Computed values

Ca3SO6 (space group #148); hybrid DFT (HSE06); mean atomic volume 11.2 Å³/atom
R-niobium pentoxide (space group #12), under uniaxial strain of +1.2% in the [001] direction; DFT (LDA); mean atomic volume 14.1 Å³/atom; vs experimental value: unstrained Nb2O5 (C2/m): volume = 14.64 Å³/atom (diffraction)
CoSnCl6 (space group #148); DFT (r2SCAN); mean atomic volume 22.8 Å³/atom
φ-AgIn2; DFT-PBEsol; mean atomic volume 21.6 Å³/atom; vs experimental value: volume = 22.17 Å³/atom (diffraction)
C10H10Br2N2Pd (space group #12); rVV10; mean atomic volume 11.8 Å³/atom
RuNi2Al3 (space group P-3m1); r2SCAN+rVV10; mean atomic volume 12.2 Å³/atom
Ga2AlAs2Sb (space group #156); PET-OMAD-S (machine-learned potential); mean atomic volume 24.7 Å³/atom
Sc6RuSe2 (space group P-62m); DFT-PBEsol; mean atomic volume 19.3 Å³/atom
ZnNbF6 (space group #225), biaxial ε∥ = -0.5%, (001) plane; DFT (r2SCAN); mean atomic volume 15.8 Å³/atom
Cu8SnGe (space group P422), +1% uniaxial strain along [110]; hybrid DFT (HSE06); mean atomic volume 14.6 Å³/atom
TiZnCu (space group #191); DFT (r2SCAN); mean atomic volume 13.9 Å³/atom
Ag3AsO4 (space group P-43n), at 4 GPa; DFT (r2SCAN); mean atomic volume 13.9 Å³/atom; vs experimental value: Ag3AsO4 (P-43n) at ambient pressure: volume = 14.31 Å³/atom (diffraction)
NiPdAu2In (space group P3m1); hybrid DFT (HSE06); mean atomic volume 17.8 Å³/atom
body-centered cubic silver; GFN1-xTB (tight binding); mean atomic volume 19.0 Å³/atom; vs experimental value: Ag (Fm-3m): volume = 17.06 Å³/atom (diffraction)
NbWGe2Si2 (space group #12); DFT-PBEsol; mean atomic volume 14.7 Å³/atom
Ti2InN MAX phase, under uniaxial strain of -2.4% in the [1-100] direction; PET-OMAD-S (machine-learned potential); mean atomic volume 13.8 Å³/atom